Simulation summary

[GGA-PBEsol] β-tin difluoride in P2_12_12_1, #19: lattice constant a = 5.032 Å, lattice constant b = 5.066 Å, lattice constant c = 8.248 Å, density = 4.950 g/cm³, mean distance to the nearest neighbour = 2.107 Å; vs experimental value: a = 4.989, b = 5.139, c = 8.478 Å (diffraction, on the paper's own axes); SnF2 (monoclinic, C2/c): density 4.87 g/cm³ (single crystal)
[r2SCAN+D3(BJ)] SnPtS2Se2 in P2/m: formation energy = -0.53 eV per atom
[GGA-PBE] ordered Zr0.25Ti0.75Si0.75Ge0.25 in Pm, #6, +2.4% biaxial strain in the (001) plane: density of states within about 0.2 eV of the Fermi level = 0.390 states/eV per atom
[LDA] CuAu-I Al0.5Ga0.5As: volume = 22.6 Å³ per atom
[LDA] InGaN2 in P3m1: lowest optical phonon at the zone centre (negative if imaginary) = 102.6 cm⁻¹
[GGA-PBE] AuCuSnBi in P2/m, #10: shortest distance from Au to its first shell of neighbours = 2.676 Å, longest distance from Au to its first shell of neighbours = 2.964 Å
[GGA-PBEsol] Sn2TiN2O in I4/mmm: density = 6.874 g/cm³, mean distance to the nearest neighbour = 2.123 Å, lattice constant a = 3.016 Å, lattice constant c = 17.49 Å, mean distance from the Sn site to its 6 nearest neighbours = 2.525 Å
[rigid-ion Morse (force field)] Ba2CaTi3O9 in P-3m1: elastic constant C44 = 74.96 GPa, Poisson's ratio (Hill average) = 0.272, longitudinal speed of sound in a polycrystal = 7.278 km/s, transverse speed of sound in a polycrystal = 4.074 km/s, elastic Debye temperature = 583.8 K
[PBE+D3(BJ)] ZrPtS4 in P2/m, +3% uniaxial strain along [001]: volume = 20.0 Å³ per atom
[GGA-PBEsol] SrInVO4 in I4mm, #107, at 7.5 GPa (remark: doubtful): volume = 12.1 Å³ per atom
[SevenNet-0 (machine-learned potential)] Zr3AlN in Cmcm, #63, -1% biaxial strain in the (001) plane: volume = 17.5 Å³ per atom
[MACE-MPA-0 (machine-learned potential)] InSbO2S2 in Cmmm: formation energy = -0.82 eV per atom
[PBE+D3(BJ)] alpha-tin(II) oxide, +1.6% biaxial strain in the (001) plane, other dimensions held: energy relative to the unstrained cell = 4.093 meV/atom, mean in-plane stress, positive in tension = 2.632 GPa
[rev-vdW-DF2] ZnSnS2 in P4mm, #99: formation energy = -0.39 eV per atom
[r²SCAN] ordered In0.25Al0.5Ga0.25As0.75Sb0.25 in P1, #1, P1 order with 58% unlike pairs: electron effective mass = 0.08 electron masses
[MACE-MPA-0 (machine-learned potential)] WSiGe in P3_212, #153, +1.5% uniaxial strain along [0001] (remark: without LO-TO splitting): highest zone-center phonon = 317 cm⁻¹
[HSE06@PBE] Ge2As2Te5 in P-3m1, #164, -1.6% biaxial strain in the (0001) plane: computed smallest direct gap = 0.577 eV
[GGA-PBE] ZnSiP2 (zinc silicon diphosphide) in I-42d, #122, on the lattice of ZnGeP2: bulk modulus = 64 GPa; vs experimental value: unstrained ZnSiP2 (I-42d): bulk modulus 97.5 GPa (powder)
[GGA-PBEsol] Fe4CoPtNi4 in Pm, #6, +1.5% biaxial strain in the (001) plane: magnetic moment = 1.56 μB per atom
[GGA-PBE] ordered Ga0.25Al0.75P0.5As0.5 in Pm, #6, +2% biaxial strain in the (001) plane: longest distance from P to its first shell of neighbours = 2.450 Å, strain normal to the (001) plane = -1.031 %
[WC] ZrLi in Pm-3m, #221: computed band gap = 0.00 eV
[LDA] BAs (boron monoarsenide), 2D slab (remark: without LO-TO splitting): highest zone-center phonon = 847 cm⁻¹
[GGA-PBEsol] InAlO3 in P6_3/mmc, #194: lattice constant a = 3.254 Å, lattice constant c = 11.90 Å, density = 5.777 g/cm³, mean distance to the nearest neighbour = 1.940 Å, shortest distance from O to its first shell of neighbours = 1.879 Å, longest distance from O to its first shell of neighbours = 1.884 Å
[GGA-PBEsol] FePtNi in P3m1, #156, +3% biaxial strain in the (0001) plane, other dimensions held: magnetic moment = 1.28 μB per atom